[SevenNet-0+D3(BJ) (machine-learned potential)] trigonal RbGaSbH (P3m1) (remark: without LO-TO splitting): ω_max(Γ) = 1612 cm⁻¹
[PBEsol+D3(BJ)] monoclinic Rb4HCl2Br (P2/m) (remark: without LO-TO splitting): ω_max(Γ) = 478 cm⁻¹
[PET-OMat-S (machine-learned potential)] ThSi2-type yttrium disilicide (I41/amd) (remark: without LO-TO splitting): ω_max(Γ) = 392 cm⁻¹
[PET-OMat-S (machine-learned potential)] TiAg2 (I4/mmm) (remark: without LO-TO splitting): ω_max(Γ) = 211 cm⁻¹
[PBEsol+D3(BJ)-ATM+SOC] rutile SnO2 (P42/mnm) (remark: without LO-TO splitting): ω_max(Γ) = 747 cm⁻¹ [experimental value: highest zone-centre phonon 781 cm⁻¹ (Raman)]
[r²SCAN] Pt3Au2 (P-3m1), +3% biaxial strain in the (11-20) plane (remark: without LO-TO splitting): ω_max(Γ) = 132 cm⁻¹
[r²SCAN] 2-MnP4 (P-1) (remark: without LO-TO splitting): ω_max(Γ) = 538 cm⁻¹
[r²SCAN] orthorhombic Al3GaP2As2 (Amm2), +1.6% axial strain along [100] at fixed cross-section (remark: without LO-TO splitting): ω_max(Γ) = 417 cm⁻¹
[r²SCAN] trigonal Ga2Al2AsSb3 (P3m1), (11-20) plane strained biaxially by -2% (remark: without LO-TO splitting): ω_max(Γ) = 347 cm⁻¹
[r²SCAN] tetragonal AsTaO4 (I41/a) (remark: without LO-TO splitting): ω_max(Γ) = 778 cm⁻¹
[r²SCAN] cubic Co2FeAl (Fm-3m), -3.6% axial strain along [001] at fixed cross-section (remark: without LO-TO splitting): ω_max(Γ) = 390 cm⁻¹
[PBEsol] trigonal K2GeSnBi2 (P3m1) (remark: without LO-TO splitting): ω_max(Γ) = 180 cm⁻¹